DFT results

BaCaMo2O8 in I-4 was studied in r2SCAN meta-GGA (remark: doubtful: it includes the strain energy of another functional's geometry), where its formation enthalpy equals -2.76 eV/atom.

Within DFT (PBE), a neutral nitrogen-site vacancy (site 2 of 2) in orthorhombic Hf2NbN3 in Immm (30-atom cell) is found to have an average DOS within approximately ±0.4 eV of the Fermi level of 0.359 states/eV per atom.

In the lab, YMn6Ge6 (P6/mmm) shows an ordered moment of 1.98 μB (for Mn, 2 K, neutron diffraction). hexagonal YMn6Ge6 in P6/mmm was studied in DFT (PBE), where its average DOS within approximately ±0.4 eV of the Fermi level equals 0.533 states/eV per atom, its spin polarisation near the Fermi level equals 4.54 % and its highest spin magnetic moment among all atomic sites equals 2.089 μB.

A (001) film of FeCoNi (about 12 Å thick (on the ordered crystal's own axes)) was studied in revPBE, where its magnetic moment equals 1.70 μB/atom.

Within mBJ, bismuth replacing tellurium in rhombohedral PbSnSTe in R3m (1 in 7) is found to have a calculated largest energy gap near the Fermi level of 0.571 eV and a calculated energy gap between occupied and unoccupied states of 0.000 eV.

Experiment gives undoped HfSe2 (CdI2 type, P-3m1) a band gap of 1.13 eV (indirect, optical absorption). Bromine replacing selenium in trigonal hafnium diselenide (HfSe2) in P-3m1 (under -0.75% of biaxial strain in the (0001) plane, 12.5% Br) was studied in PBE+D3(BJ), where its calculated largest energy gap near the Fermi level equals 0.342 eV and its calculated energy gap between occupied and unoccupied states equals 0.000 eV.

Within DFT-LDA, a sheet of 2H-WTe2 in P63/mmc (4 layers) (remark: doubtful) is found to have a harmonic average of the effective mass of holes over crystal directions of 1.018 m₀.

Within DFT (PBEsol), cubic TiTaMo2 in Fm-3m is found to have a unit-cell parameter a of 6.329 Å.